crystal  symmetry  system  theory  remark  result  expt.
MgZrBi2  R-3m, No. 166  -1% axial strain in the [0001] direction  DFT (LDA)  -  calculated E_gap 0.00 eV  -
LiCrAsCl  P3m1, No. 156  -  DFT-PBE  -  electron effective mass 1.02 m_e  -
Co5SiC2  I4/mcm, No. 140  -  DFT-PBE  -  highest spin magnetic moment among all atomic sites 0.160 μ_B  -
CaIn2SbP  P63mc  -  DFT-PBE  -  B0 42 GPa  -
Sr2TiSnO6  P4/mmm  -  DFT-HSE06  -  calculated E_gap 3.38 eV  -
SrInGe  Pnma, No. 62  +1% axial strain in the [100] direction  DFT-PBEsol  -  D(E) averaged from about 0.4 eV below to about 0.4 eV above EF 0.347 states/eV per atom; total energy per atom referenced to zero strain 0.481 meV atom⁻¹; σ_uniaxial (tensile > 0) 0.738 GPa  -
Sn3Si  P-4m2, No. 115  +1.6% uniaxial deformation along [110], cell otherwise fixed  DFT-r2SCAN  -  total energy per atom referenced to zero strain 1.905 meV atom⁻¹; σ_uniaxial (tensile > 0) 1.273 GPa  -
cubic perovskite PbSnO3  Pm-3m, No. 221  -  DFT-r2SCAN  -  ΔHf -1.58 eV/atom  -
HfO2  Pca21, No. 29  -  rev-vdW-DF2  -  calculated E_gap 4.41 eV  HfO2 (P21/c): band gap 5.9 eV
AlB5N4Sb2  P3m1, No. 156  -  r2SCAN+rVV10  -  theoretical density 4.280 g/cm^3; ⟨dNN⟩ 1.846 angstrom; lattice parameter a 2.797 angstrom; unit-cell parameter c 21.80 angstrom; Sb-site bond length averaged over the 3 nearest neighbours 2.456 angstrom  -
MnZnSe2  P3m1, No. 156  -2.4% (11-20) biaxial strain  DFT-r2SCAN  -  calculated E_gap 0.91 eV  -
Pd2Ni5  C2/m, No. 12  NSP calculation  DFT-PBEsol  -  D(E) averaged from about 0.2 eV below to about 0.2 eV above EF 2.888 states/eV per atom; relative energy E_rel (FM-initialized state taken as zero) 62.93 meV per Ni atom  -
CsInO2  P63/mmc  -  DFT-PBEsol  -  directionally averaged hole effective mass (harmonic mean) 0.832 m_e  -
Ti2CS2  I4/mmm, No. 139  +1% (001) biaxial strain  PBE+D3(BJ)  doubtful  unit-cell parameter c 10.00 angstrom  -
InGa2PAs2  Imm2, No. 44  -  DFT-PBEsol  -  directionally averaged hole effective mass (harmonic mean) 0.088 m_e; polycrystalline shear modulus in the Voigt-Reuss-Hill approximation 39.09 GPa; E_VRH 98.56 GPa; Poisson's ratio (Voigt–Reuss–Hill average) 0.261; estimated Vickers hardness (empirical correlation) 5.903 GPa  -
TlGaBi2  P4/mmm  -  PET-MAD-S 1.6 (machine-learned potential)  doubtful: it relaxed to a cell whose proportions differ from the given one's by over 8%  B0 39 GPa  -